Calculations on SnSSe (space group P-3m1, no. 164) (+1.5% biaxial strain in the (0001) plane) with PBE+D3(BJ) (remark: without LO-TO splitting) yield a top optical phonon of 310 cm-1. Calculations on LaLuO3 (space group P3m1, no. 156) with DFT-PBE (remark: without LO-TO splitting) yield a top optical phonon of 512 cm-1. Calculations on ordered Mg0.5Hg0.5Se0.75Te0.25 (space group Cm, no. 8) with DFT-PBE (remark: without LO-TO splitting) yield a top optical phonon of 274 cm-1. Calculations on CsO (space group Immm) (at 2 GPa) with DFT-PBE (remark: without LO-TO splitting) yield a top optical phonon of 806 cm-1. In the lab, CsO (Immm) at ambient pressure shows a highest zone-centre phonon of 742.5 cm⁻¹ (powder, Raman). With PET-OMat-S (machine-learned potential), we obtain for Nb2ZrGeO8 (space group Pmm2, no. 25) (remark: without LO-TO splitting) a top optical phonon of 636 cm-1. Calculations on Pb2AlTaO6 (space group P4/mmm, no. 123) with DFT-PBE (remark: without LO-TO splitting) yield a top optical phonon of 702 cm-1. With MACE-MPA-0+D3(BJ) (machine-learned potential), we obtain for orthorhombic ZnSb (space group Pbca, no. 61) (-2% uniaxial strain along [100]) (remark: without LO-TO splitting) a top optical phonon of 198 cm-1. Measurements on unstrained ZnSb (orthorhombic, Pbca) find a highest zone-centre phonon of 195 cm⁻¹ (single crystal, infrared reflectivity). With PET-OMat-S (machine-learned potential), we obtain for Ru2Ni2CuAl5 (space group P2/m, no. 10) (remark: without LO-TO splitting) a top optical phonon of 396 cm-1. Calculations on SnGe (space group P63mc) with GFN1-xTB (tight binding) (remark: without LO-TO splitting) yield a top optical phonon of 236 cm-1. Calculations on In2GaAs3 (space group Imm2) with PBE+D3 (remark: without LO-TO splitting) yield a top optical phonon of 260 cm-1. Calculations on ordered AlAs0.25Sb0.75 (space group R3m, no. 160) (+3% biaxial strain in the (0001) plane) with DFT-PBEsol (remark: without LO-TO splitting) yield a top optical phonon of 344 cm-1. Calculations on Cd2AsCl (space group R3m) (+0.8% biaxial strain in the (0001) plane) with PET-OMAD-S (machine-learned potential) (remark: without LO-TO splitting) yield a top optical phonon of 214 cm-1. Calculations on NiSi2 (space group Fm-3m) with DFT-PBE (remark: without LO-TO splitting) yield a top optical phonon of 314 cm-1. Calculations on NaTlO (space group P63mc) (+1% biaxial strain in the (0001) plane) with DFT-PBEsol (remark: without LO-TO splitting) yield a top optical phonon of 412 cm-1. Calculations on CaF2-type PtAl2 (+2% biaxial strain in the (001) plane) with PET-OMAD-S (machine-learned potential) (remark: without LO-TO splitting) yield a top optical phonon of 310 cm-1. Calculations on TiPtS4 (space group P2/m) with PBE+D3(BJ) (remark: without LO-TO splitting) yield a top optical phonon of 341 cm-1. Calculations on LaOBiS2 (space group P4/nmm) with vdW-DF-cx (remark: without LO-TO splitting) yield a top optical phonon of 497 cm-1. With SevenNet-l3i5 (machine-learned potential), we obtain for Pb3Zr2HfO9 (space group Amm2) (remark: without LO-TO splitting) a top optical phonon of 719 cm-1. Calculations on LuScO2I2 (space group P4mm, no. 99) (on the lattice of LuScO2Br2) with PBE+D3(BJ) (remark: without LO-TO splitting) yield a top optical phonon of 593 cm-1. With DFT-PBE, we obtain for γ-MgH2 (-1% biaxial strain in the (001) plane) (remark: without LO-TO splitting) a top optical phonon of 1478 cm-1. Calculations on CdI2-type HfS2 (+2.25% shear strain between [1-100] and [11-20]) with DFT (LDA) (remark: without LO-TO splitting) yield a top optical phonon of 336 cm-1. When unstrained HfS2 (P-3m1) is measured, the highest zone-centre phonon is 338 cm⁻¹ (Raman at room temperature). With optB88-vdW, we obtain for Li3NbS4 (space group P-43m, no. 215) (remark: without LO-TO splitting) a top optical phonon of 482 cm-1. Calculations on ordered Mg0.5Zn0.5Te (space group P-4m2, no. 115) with DFT-PBEsol (remark: without LO-TO splitting) yield a top optical phonon of 274 cm-1. Calculations on NbW2ReS8 (space group Pmm2, no. 25) with GFN1-xTB (tight binding) (remark: doubtful: it relaxed to a cell whose proportions differ from the given one's by over 8%; without LO-TO splitting) yield a top optical phonon of 447 cm-1.